Computed values

WC+SOC run on Pd2NiSi6 (Immm, No. 71) finished: DOS within ~0.2 eV of EF = 0.294 states/eV per atom
DFT-PBE run on fluorite-type platinum dialuminide, (001) in-plane biaxial strain of -1% finished: DOS within ~0.2 eV of EF = 0.397 states/eV per atom, mean Fermi speed = 9.808 10⁵ m/s, E_strain = 1.577 meV/atom, mean in-plane stress (negative in compression) = -1.449 GPa
DFT-r2SCAN run on TaVCN (Pmm2, No. 25), ε_[100] = +0.75%, uniaxial finished: DOS within ~0.2 eV of EF = 0.643 states/eV per atom, E_strain = 1.325 meV/atom, σ (uniaxial, tension positive) = 5.739 GPa
DFT-PBEsol run on Sr2TaSnO6 (P4/mmm, No. 123) (remark: doubtful) finished: DOS within ~0.2 eV of EF = 0.226 states/eV per atom
DFT-PBE run on L11 PtCu (R-3m), -1% biaxial strain in the (0001) plane finished: DOS within ~0.2 eV of EF = 0.418 states/eV per atom, mean Fermi speed = 7.618 10⁵ m/s, mean in-plane stress (negative in compression) = -4.021 GPa
DFT (LDA) run on Mg2GeZnS4 (P4mm), +3% shear strain between [100] and [001] (remark: doubtful: the cells may differ in a second way, such as a distortion that only some of them made, so their differences needn't come from the stated change) finished: DOS within ~0.2 eV of EF = 0.049 states/eV per atom, E_strain = 2.121 meV/atom
DFT (LDA) run on ReMoTe4 (P-6m2, No. 187) finished: DOS within ~0.2 eV of EF = 0.605 states/eV per atom
rev-vdW-DF2 run on ZrCl3 (zirconium trichloride) (P6_3/mcm, No. 193), (10-10) in-plane biaxial strain of -3.6% (remark: doubtful: the average over energy may be far from the value at the Fermi level itself, and can even change the other way) finished: DOS within ~0.2 eV of EF = 0.355 states/eV per atom
DFT-PBEsol run on Zr2CP (P4/mmm, No. 123) finished: DOS within ~0.2 eV of EF = 0.323 states/eV per atom, mean Fermi speed = 7.063 10⁵ m/s, G_VRH = 119.4 GPa, VRH-averaged elastic modulus E = 293.1 GPa, C11 = 330.4 GPa, C12 = 144.4 GPa
DFT-PBE run on Ru3Pd2Ge2Si3 (Cmmm, No. 65) (remark: doubtful) finished: DOS within ~0.2 eV of EF = 0.313 states/eV per atom
revPBE run on ZrTe2 (zirconium ditelluride), 2D sheet, +1.5% in-plane biaxial strain finished: DOS within ~0.2 eV of EF = 0.223 states/eV per atom, average in-plane stress (tensile positive) = 0.689 N/m
optB88-vdW run on TaMoS4 (P-6m2), +2% biaxial strain in the (0001) plane, other dimensions held finished: DOS within ~0.2 eV of EF = 0.410 states/eV per atom
DFT-PBEsol run on TiMoCN (P3m1, No. 156) finished: DOS within ~0.2 eV of EF = 0.882 states/eV per atom, mean Fermi speed = 2.610 10⁵ m/s
DFT-PBE run on NiAs-type NiTe (P63/mmc), -0.5% biaxial strain in the (0001) plane finished: DOS within ~0.2 eV of EF = 0.596 states/eV per atom
DFT (LDA) run on SnP (Fm-3m), on the lattice of SnAs finished: DOS within ~0.2 eV of EF = 0.332 states/eV per atom, mean Fermi speed = 13.76 10⁵ m/s, G_VRH = 40.62 GPa, VRH-averaged elastic modulus E = 96.58 GPa, C11 = 117.1 GPa, C12 = 19.03 GPa
DFT-PBEsol run on TaWN2 (P-3m1, No. 164) finished: DOS within ~0.2 eV of EF = 0.411 states/eV per atom, mean Fermi speed = 5.995 10⁵ m/s
DFT-PBEsol run on SnWSe4 (P2/m, No. 10) finished: DOS within ~0.2 eV of EF = 0.389 states/eV per atom
optB88-vdW run on Ti3Mo3Al4 (Amm2, No. 38), shear strain of +2.25% between the [001] and [100] directions finished: DOS within ~0.2 eV of EF = 0.465 states/eV per atom, E_strain = 2.821 meV/atom, shear component of the stress tensor = 2.539 GPa
DFT-PBEsol run on TiTa (Cmmm), on the lattice of HfTa finished: DOS within ~0.2 eV of EF = 1.991 states/eV per atom, mean Fermi speed = 3.203 10⁵ m/s
rev-vdW-DF2 run on AlMoGeN (P-6m2, No. 187), P = 1.5 GPa finished: DOS within ~0.2 eV of EF = 0.514 states/eV per atom
DFT (LDA) run on TiAl3O6 (R3, No. 146), using the YAl3O6 cell parameters finished: DOS within ~0.2 eV of EF = 0.571 states/eV per atom, spin polarisation near the Fermi level = 100 %, largest local magnetic moment (spin contribution) = 1.011 μB
DFT-PBE run on PtNiAlAs (Pmn2_1, No. 31), (001) in-plane biaxial strain of +0.75% finished: DOS within ~0.2 eV of EF = 0.322 states/eV per atom, E_strain = 0.929 meV/atom, mean in-plane stress (negative in compression) = 1.203 GPa
DFT-r2SCAN run on Pt2STe, 2D sheet, uniaxial strain of +1% parallel to the shortest primitive vector, no Poisson relaxation finished: DOS within ~0.2 eV of EF = 0.529 states/eV per atom
WC run on Si3Ge2Sn (P3m1) finished: DOS within ~0.2 eV of EF = 0.076 states/eV per atom
PW91 run on RhNiAl2 (P4/mmm, No. 123), ε_[001] = +1.2%, uniaxial finished: DOS within ~0.2 eV of EF = 0.429 states/eV per atom, mean Fermi speed = 4.637 10⁵ m/s, E_strain = 0.642 meV/atom, σ (uniaxial, tension positive) = 1.539 GPa
SCAN run on LaCrGe3 (P6_3/mmc, No. 194) finished: DOS within ~0.2 eV of EF = 0.403 states/eV per atom, spin polarisation near the Fermi level = 19.70 %, largest local magnetic moment (spin contribution) = 2.236 μB [experiment: ordered moment = 1.25 μB (hexagonal BaNiO3-type, for Cr)]
r2SCAN+D3(BJ) run on InGaNAs (Cm, No. 8) (remark: doubtful) finished: DOS within ~0.2 eV of EF = 0.328 states/eV per atom
DFT-PBEsol run on HfTi2Nb2N5 (R-3m, No. 166), ε_[11-20] = -1.2%, uniaxial finished: DOS within ~0.2 eV of EF = 0.349 states/eV per atom, E_strain = 2.019 meV/atom, σ (uniaxial, tension positive) = -5.115 GPa
DFT-r2SCAN run on W3Mo2 (C2/m) finished: DOS within ~0.2 eV of EF = 0.470 states/eV per atom
DFT-PBE run on AgCdInSb2 (Cmc2_1, No. 36) finished: DOS within ~0.2 eV of EF = 0.371 states/eV per atom
DFT-r2SCAN run on Ag2CdTl (Pmm2, No. 25) finished: DOS within ~0.2 eV of EF = 0.291 states/eV per atom, mean Fermi speed = 10.51 10⁵ m/s
LDA (VWN)+SOC run on alpha-LiBi, ε_[100] = +2.4%, uniaxial finished: DOS within ~0.2 eV of EF = 0.329 states/eV per atom, mean Fermi speed = 11.22 10⁵ m/s